First-principles data

InPS4 (space group I-4) was studied in G0W0@r2SCAN, where its G0W0 onset of fast impact ionisation for electrons equals 6.46 eV, its calculated G₀W₀ QP energy gap taken as input to the ionization rates equals 4.05 eV, its fast impact ionisation onset E_onset for holes (G₀W₀) equals 5.5 eV and its G0W0 quasiparticle lifetime of electrons 15 eV above the conduction band minimum equals 0.62 fs. Measurements on it find a band gap of 3.44 eV.
CaO3 (space group Aea2) was studied in r2SCAN meta-GGA, where its r²SCAN fraction of the positive part of CTE(300 K) compensated by modes with γi < 0 equals 2 %, its r2SCAN full-QHA average linear CTE at 300 K equals 14.0 10⁻⁶/K and its E·⟨αL⟩² (⟨αL⟩ from r2SCAN at T = 300 K) equals 13.5 J/(m³ K²).
Within HSE06 hybrid DFT, Ca5Sb2Te2 (space group C2/m) (temperature: 300) is found to have a lattice part of the thermal conductivity parallel to c at 300 K (Boltzmann transport theory, HSE06 hybrid DFT) of 1.56 W m⁻¹ K⁻¹.
Co3Fe2Ge(10-13) surface (space group P-3m1) was studied in r2SCAN meta-GGA, where its workfunction equals 4.65 eV.
beta-Ta2H was studied in r2SCAN meta-GGA, where its shear modulus G equals 73 GPa and its tensile modulus equals 196 GPa.
Within Boltzmann equation in r2SCAN+U, Co3NiAgO8 (space group C2/m) is found to have an off-diagonal share of the phonon thermal conductivity at 300 K in an r2SCAN+U BTE calculation of 3.39 % and a mean phonon Γ/ω (r2SCAN+U, 300 K) of 1.0 %.
Within r2SCAN meta-GGA, the (0001) surface of WC-type MoN (space group P-6m2) is found to have a workfunction of 5.80 eV. In experiments on MoN (phase not stated), the work function is 5.33 eV (capacitor top electrode material).
NiLaSi2(101) surface (space group Cmcm) (nonmagnetic calculation) was studied in r2SCAN meta-GGA, where its specific surface energy equals 1.39 J/m2.
Co4Mn3Ge (space group I4/mmm) was studied in r2SCAN meta-GGA, where its formation energy from the elements equals -0.19 eV atom⁻¹.
Ni15RhGe4 (space group P4/mmm) was studied in r2SCAN meta-GGA, where its calculated energy band gap equals 0.00 eV.
Within r2SCAN meta-GGA, Ti4O5 (space group P4/n) is found to have a magnetic moment of 0.00 μB/atom.
MgZn4S5 (space group P3m1) was studied in r2SCAN, at 300 K with vibrations, where its vibrationally corrected r²SCAN volume at 300 K equals 20.35 Å^3/atom.
Within r2SCAN meta-GGA, IrCaSr3O6 (space group R-3c) (remark: the magnetic order is undecided) is found to have a maximum magnetic moment on an individual atom of 0.47 Bohr magnetons, a Js of 0.07 T and an energy change from FM to the most stable non-FM ordering of 3 meV per magnetic atom.
LuCuIn (space group P-62m) was studied in r2SCAN+rVV10, from the Fermi surface, where its mean free-carrier plasma frequency ωpl equals 4.08 eV.
LuRbO2 (space group R-3m) was studied in Boltzmann equation in r2SCAN, where its off-diagonal fraction κOD/κL at 300 K (BTE, r2SCAN) equals 1.55 %, its κL,max/κL,min at 300 K (r2SCAN, BTE) equals 2.23, its lattice thermal conductivity along the least conductive direction at 300 K (BTE, r2SCAN) equals 5.09 W m⁻¹ K⁻¹, its average phonon broadening relative to mode frequency at 300 K from the BTE with the r2SCAN functional equals 1.78 % and its average lattice thermal conductivity at 300 K (r2SCAN) equals 9.3 W m⁻¹ K⁻¹.
Within HSE06 hybrid DFT, GaSiO3 (space group P-31m) is found to have a formation energy from the elements of -2.17 eV atom⁻¹.
Within r2SCAN meta-GGA, CaBi2 (space group Cmcm) is found to have a bulk modulus of 40 GPa.
CaC4O4 (space group I4/mcm) was studied in r2SCAN meta-GGA, where its magnetic moment equals 0.00 μB/atom.
Within HSE06 hybrid DFT, InCd2CuS4 (space group I-42m) is found to have a V/N of 23.5 Å^3/atom.
Ca6TiO8 (space group Fm-3m) (start: r²SCAN) was studied in G0W0@r2SCAN, where its lowest direct r2SCAN+G0W0 bandgap equals 6.09 eV and its minimum direct gap minus fundamental gap from G0W0 on top of r2SCAN equals 0.00 eV.
Co6Ta2C (space group Fm-3m) was studied in r2SCAN meta-GGA, where its V/N equals 11.0 Å^3/atom.
Within r2SCAN meta-GGA, AlV2C MAX phase (space group P63/mmc) (spin-orbit: if heavy) is found to have a ρph(300 K) along the best-conducting direction (r2SCAN, SOC-corrected where applicable) of 13.79 μΩ cm, a resistivity anisotropy ρ_max/ρ_min (r2SCAN, with any spin-orbit correction) of 4.44, a phonon contribution to the resistivity at 77 K from Ziman's formula with the r2SCAN functional and any spin-orbit coupling (SOC) correction of 1.08 μΩ cm, a phonon-limited TCR at 300 K (r2SCAN, including any SOC correction) of 0.458 % per K, a r2SCAN Drude scattering time τ of electrons at 300 K, including any SOC correction of 15.6 fs and an ωp (r2SCAN + SOC correction, if any) of 4.11 eV.
Within r2SCAN meta-GGA, NiAs-type NiSb is found to have a formation energy from the elements of -0.26 eV atom⁻¹. In the lab, NiSb (P63/mmc) shows a formation enthalpy of -66.2 kJ/mol (NiAs type, 298 K).
chalcopyrite ZnGeP2 (temperature: 300, mass of: Zn, mass: 9.0) was studied in Boltzmann equation in r2SCAN, with Zn's mass set to 9, where its average lattice thermal conductivity at 300 K (BTE, r2SCAN) with the atomic mass of one element changed equals 50.67 W m⁻¹ K⁻¹, its r2SCAN Boltzmann-transport lattice thermal conductivity κl along the best-conducting direction at 300 K after mass substitution on one element equals 50.97 W m⁻¹ K⁻¹, its lattice thermal conductivity along the least conductive direction at 300 K (BTE, r2SCAN, one element's atomic mass modified) equals 50.53 W m⁻¹ K⁻¹, its lattice thermal conductivity anisotropy κ_max/κ_min at 300 K with one element's mass changed (BTE, r2SCAN) equals 1.01, its κ_lat (avg., isotopically pure, 300 K, r2SCAN-BTE, mass of one element modified) equals 58.03 W m⁻¹ K⁻¹ and its average frequency-normalised phonon broadening at 300 K from Boltzmann transport in r2SCAN with a modified mass for one element equals 0.36 %.